Calculated properties

orthorhombic Ba2MgAs2 (Ibam, no. 72) by GLLB-SC => computed energy gap 1.82 eV
tetragonal AlHfTaO6 (P4_2nm, no. 102), lattice fixed to that of AlGeTaO6 by GW (G0W0@r2SCAN) => computed energy gap 4.76 eV
chi-WCo3, (0001) in-plane biaxial strain of -2.4% by HSEsol => computed energy gap 0.00 eV
monoclinic PbSn4ZnSe6 (P2/m, no. 10) by HSE06 => computed energy gap 0.00 eV
triclinic C14H14N4O4 (P-1, no. 2), (001) in-plane biaxial strain of -1.5% by DD-r2SCANH => computed energy gap 4.86 eV
T-YNbO4 by HSE06 => computed energy gap 5.58 eV [expt.: YNbO4 (monoclinic fergusonite, C2/c): band gap 4.55 eV (powder, UV-vis diffuse reflectance)]
C8H26Al2N4 (P-1), at 4.5 GPa by revM06 => computed energy gap 7.03 eV
monoclinic MgCdCl2 (C2/m, no. 12) by r2SCAN+rVV10 (remark: doubtful: the gap is so narrow that the bands may be crossed or inverted) => computed energy gap 0.09 eV
monoclinic Li2ZnSnS4 (Pc, no. 7) by HSE06@PBE => computed energy gap 3.33 eV [expt.: band gap 2.87 eV (powder, diffuse reflectance)]
Ba3Mn2O5 (Immm) by HSE06 => computed energy gap 0.00 eV
orthorhombic CTe2 (Pbcn, no. 60), pressurized to 2 GPa by HSE06 => computed energy gap 0.42 eV
orthorhombic Mg2Pb3S3Se2 (Imm2, no. 44), (001) in-plane biaxial strain of +2% by r²SCAN => computed energy gap 1.18 eV
antiferroelectric PbZrO3, (001) in-plane biaxial strain of +3% by DD-PBE0 => computed energy gap 4.07 eV
tetragonal CaMoO4 (I4_1/a, no. 88), pressurized to 16 GPa by DD-RSH-CAM => computed energy gap 6.22 eV [expt.: CaMoO4 (I41/a) at ambient pressure: band gap 3.87 eV (powder, optical band gap)]
tetragonal Hf5MoNi4 (P4/mmm, no. 123) by HSE06 => computed energy gap 0.00 eV
monoclinic Zr2Au4Mg3 (C2/m, no. 12), lattice fixed to that of Zr2Au4Zn3 by r²SCAN => computed energy gap 0.00 eV
ScInPbCl6 (P312), +1% uniaxial strain along [0001] by Hartree-Fock => computed energy gap 10.17 eV
Pb2ZnSSe2 (I4mm) by HSE06 => computed energy gap 0.46 eV
trigonal In5GaP3Sb3 (P3m1, no. 156) by HSE12s => computed energy gap 0.00 eV
rhombohedral Zn6S5Te (R3, no. 146) by HSE06 => computed energy gap 2.85 eV
hexagonal Cd3S2Se (P6_3mc, no. 186) by vdW-DF3-opt1 => computed energy gap 0.63 eV
monoclinic C5H4Br2OS2 (C2/c, no. 15) by evGW0@r2SCAN => computed energy gap 4.83 eV
rutile SnO2 (P42/mnm), -1.5% biaxial strain in the (100) plane by HSE06 => computed energy gap 3.09 eV [expt.: unstrained SnO2 (P42/mnm): band gap 3.6 eV (300 K, optical)]
cubic SiC2N4 (Pn-3m, no. 224), (111) in-plane biaxial strain of +1.2% by HSE06 => computed energy gap 5.58 eV